{"compound": "Mn2Rh3Sb", "space_group": "P-3m1", "method": "GGA-PBEsol", "lattice constant a [Å]": 4.342, "c [Å]": 5.356}
{"compound": "In3Au2Sb2P3", "space_group": "Cm", "method": "PBEsol+D3(BJ)", "calculated band gap [eV]": 0.0}
{"compound": "IrCo₂", "space_group": "#12", "system": "(001) surface plane, 11.6 Å slab", "method": "GAM", "magnetic moment [μB/atom]": 1.6}
{"compound": "YScN₂", "space_group": "#141", "system": "(110) surface plane, 16.6 Å slab", "method": "AM05", "remark": "doubtful: it includes the strain energy of another functional's geometry", "E_surf [J m⁻²]": 2.3}
{"compound": "FrCuCl₃", "space_group": "#15", "system": "neutral vacant Cu site (VCu), 30-site supercell", "method": "r²SCAN", "average outward movement of the atoms coordinating the defect site [Å]": 0.357, "maximum atomic displacement in the host lattice [Å]": 0.494}
{"compound": "Y₃Ag₃Al₇Ge", "space_group": "#1", "system": "dopants on mutually distant sites", "method": "r²SCAN", "DOS within ~0.4 eV of E_F [states/eV per atom]": 0.367}
{"compound": "Zr₄WZn₃", "space_group": "#123", "system": "(110) surface plane, 7.1 Å slab", "method": "GGA-PBEsol", "work function [eV]": 4.2}
{"compound": "Cd₄ZnSeTe₄", "space_group": "#119", "system": "neutral Cd-on-Te antisite (CdTe) (next to 2 Cd and 2 Zn), 30-atom cell, chemical potentials of the pure elements", "method": "GGA-PBEsol", "formation enthalpy [eV]": 3.1}
{"compound": "YFe₆Si₆", "space_group": "#191", "method": "r2SCAN+rVV10", "magnetic moment [μB/atom]": 0.9}
{"compound": "Li₂HfBr₆", "space_group": "#162", "method": "HLE16", "calculated maximum bandgap in the neighbourhood of the Fermi energy [eV]": 3.255, "calculated gap between the highest occupied and lowest unoccupied levels [eV]": 3.255}
{"compound": "Pd7Cu4In", "space_group": "P-1", "system": "neutral Pd-on-Cu antisite (next to 3 Cu and 9 Pd), 24-atom cell", "method": "HSE", "remark": "doubtful: the average over energy may be far from the value at the Fermi level itself, and can even change the other way", "DOS within ~0.4 eV of E_F [states/eV per atom]": 0.317}
{"compound": "TiTaW", "space_group": "#156", "method": "r²SCAN", "lattice constant a [Å]": 4.531, "c [Å]": 2.832, "density [g/cc]": 13.61, "average nearest-neighbour interatomic distance [Å]": 2.751, "shortest interatomic distance [Å]": 2.745}
{"compound": "BaAu₄Bi", "space_group": "#216", "system": "Sr replacing Ba (SrBa), dopant: Sr, 12.5%", "method": "r²SCAN", "DOS within ~0.4 eV of E_F [states/eV per atom]": 0.289}
{"compound": "Na₃Sn₂F₆Cl", "space_group": "#167", "method": "r2SCAN+rVV10", "calculated maximum bandgap in the neighbourhood of the Fermi energy [eV]": 3.621, "calculated gap between the highest occupied and lowest unoccupied levels [eV]": 3.621, "expt.": "optical gap = 3.88 eV (UV-vis-NIR diffuse reflectance edge)"}
{"compound": "HgPbO3", "space_group": "R-3", "method": "r²SCAN", "lattice constant a [Å]": 5.782, "c [Å]": 15.04}
{"compound": "galaxite (MnAl₂O₄)", "method": "HSE", "remark": "not the ground state", "calculated band gap [eV]": 4.0}